trigonal MgZn5O6 [P31m], -2.25% equibiaxial strain in (0001), other strain components zero / GLLB-SC / computed energy gap: 3.0 eV
tetragonal WO3 [P4/ncc] / PBE / mean atomic volume: 14 A^3/atom; vs measured: volume 13.74 Å³/atom (diffraction)
trigonal IrCo2 [P-3m1], -2.4% [0001] uniaxial strain / MACE-MPA-0 (machine-learned potential) (remark: not the ground state) / mean atomic volume: 12 A^3/atom
trigonal Cd2Zn2S3Se [P3m1] / PET-OMAD-S (machine-learned potential) / mean atomic volume: 23 A^3/atom
monoclinic In3Ga3P4As2 [Cm] / PBE / a-axis length: 13.65 Å / lattice parameter b: 4.112 Å / unit-cell edge length c: 11.63 Å / theoretical density: 4.654 g/cm³ / avg. NN distance rNN: 2.449 Å / conventional unit-cell parameter β: 115.3 °
Pb2HfSnO6 [Pmm2] / PBE (remark: doubtful: it includes the strain energy of another functional's geometry) / formation energy: -2.0 eV atom⁻¹
orthorhombic Ta2Nb3C2N3 [Amm2], +2% equibiaxial strain in (001), other strain components zero / PBE / D(E) averaged from about 0.2 eV below to about 0.2 eV above EF: 0.526 states/eV per atom / strain energy: 19.94 meV/atom / mean biaxial stress (tension positive): 14.17 GPa
trigonal NiZnSn2 [P-3m1] / optB86b-vdW / mean atomic volume: 19 A^3/atom
trigonal GeBi4Te7 [P-3m1] / r2SCAN / hole eff. mass (directional harmonic avg.): 0.084 m₀
TaC [P-62m] / PBEsol / mean atomic volume: 12 A^3/atom; vs measured: TaC (Fm-3m): volume 11.04 Å³/atom (diffraction)
trigonal CuHfN2 [P3m1] / PET-MAD-S 1.6 (machine-learned potential) / formation energy: -0.8 eV atom⁻¹
TaS2, two-dimensional (2D) nanosheet / PBE / a-axis length: 3.339 Å / avg. NN distance rNN: 2.482 Å / thickness d from the bottommost to the topmost atom: 3.127 Å / d_min(Ta–first shell): 2.482 Å / maximum first-shell bond length around tantalum: 2.482 Å
tetragonal CuCo3 [P4/mmm] / PBE / mean atomic volume: 11 A^3/atom
monoclinic Sn3Si3C4Ge2 [Cm] / PBEsol / a-axis length: 13.55 Å / lattice parameter b: 3.479 Å / unit-cell edge length c: 8.542 Å / theoretical density: 5.457 g/cm³ / avg. NN distance rNN: 2.051 Å / conventional unit-cell parameter β: 106.7 °
trigonal SnSi5Ge6 [P3m1], biaxially strained by +3% in the (0001) plane / GFN1-xTB (tight binding) / strain energy: 17.82 meV/atom / mean biaxial stress (tension positive): 3.718 GPa
FePdB2 [Amm2] / PBE / theoretical density: 8.166 g/cm³ / avg. NN distance rNN: 1.996 Å / a-axis length: 3.059 Å / lattice parameter b: 3.086 Å / unit-cell edge length c: 7.924 Å / average distance from the Pd site to its 7 nearest neighbors: 2.301 Å
tetragonal CsNdO2 [I4_1/amd] / PBE (remark: doubtful) / formation energy: -2.2 eV atom⁻¹
tetragonal AgZr2 [I4/mmm] / PET-OMat-S (machine-learned potential) (remark: without LO-TO splitting) / highest-frequency Γ mode without LO–TO splitting: 192 cm⁻¹
monoclinic HfVSe4 [Pc] / LDA (remark: doubtful: it includes the strain energy of another functional's geometry) / formation energy: -0.9 eV atom⁻¹
Ni2SSe [R-3m] / MACE-MPA-0 (machine-learned potential) / polycrystalline shear modulus in the Voigt-Reuss-Hill approximation: 41.24 GPa / Hill Young's modulus EH: 110.2 GPa / single-crystal elastic constant C11: 176.3 GPa / single-crystal elastic constant C12: 84.88 GPa / single-crystal elastic constant C13: 88.14 GPa / single-crystal elastic constant C33: 138.2 GPa
rhombohedral Zn3InAlO6 [R3m] / SevenNet-0 (machine-learned potential) / mean atomic volume: 12 A^3/atom
monoclinic ScCu2InO4 [C2/m], biaxially strained by +3.6% in the (100) plane / PBEsol / a-axis length: 11.34 Å / lattice parameter b: 3.374 Å / unit-cell edge length c: 5.874 Å / theoretical density: 5.265 g/cm³ / avg. NN distance rNN: 1.905 Å / d_min(O–first shell): 1.811 Å
orthorhombic ordered Sn0.25Si0.75C [Amm2], +0.8% [100] uniaxial strain / GFN1-xTB (tight binding) / CBM effective mass: 0.42 m₀
simple cubic Bi / PBEsol / D(E) averaged from about 0.2 eV below to about 0.2 eV above EF: 0.550 states/eV per atom / Fermi velocity averaged over the Fermi surface: 16.98 10⁵ m/s / polycrystalline shear modulus in the Voigt-Reuss-Hill approximation: 17.56 GPa / Hill Young's modulus EH: 47.46 GPa / single-crystal elastic constant C11: 136.5 GPa / single-crystal elastic constant C12: 11.54 GPa; vs measured: Bi (R-3m): shear modulus 12.16 GPa (slowly cooled), Young's modulus 31.4 GPa (293 K)
Ti4Co7Ge3Si3 [R3m], -3% biaxial strain in the (0001) plane / PBEsol (remark: doubtful: the average over energy may be far from the value at the Fermi level itself, and can even change the other way) / D(E) averaged from about 0.4 eV below to about 0.4 eV above EF: 0.722 states/eV per atom
Ta3Nb3Pb2 [R32] / MACE-MPA-0 (machine-learned potential) / formation energy: 0.2 eV atom⁻¹
BaLu2Hf [P-6m2] / PET-MAD-S 1.6 (machine-learned potential) / single-crystal elastic constant C11: 48.39 GPa / single-crystal elastic constant C12: 56.47 GPa / single-crystal elastic constant C13: 16.64 GPa / single-crystal elastic constant C33: 80.15 GPa / single-crystal elastic constant C44: 2.98 GPa
trigonal ordered Mg0.5Zn0.5O [P3m1] / rigid-ion Morse (force field) / polycrystalline shear modulus in the Voigt-Reuss-Hill approximation: 34.33 GPa / Hill Young's modulus EH: 94.85 GPa / energy relative to the Pmm2 phase: -21.28 meV/atom
AlPN2, sheet, +0.8% biaxial strain in its plane / PBE / avg. NN distance rNN: 1.732 Å / thickness d from the bottommost to the topmost atom: 3.558 Å / d_min(P–first shell): 1.653 Å / maximum first-shell bond length around phosphorus: 1.786 Å
K2ZrWO6 [P4/mmm] / TPSS / mean atomic volume: 14 A^3/atom
Ga3AlP4 [Cm], -1.5% biaxial strain in the (001) plane / HSE06@PBE / computed direct gap Eg,dir: 2.139 eV
SnPbTi2O6 [P4mm] / PBE / mean atomic volume: 14 A^3/atom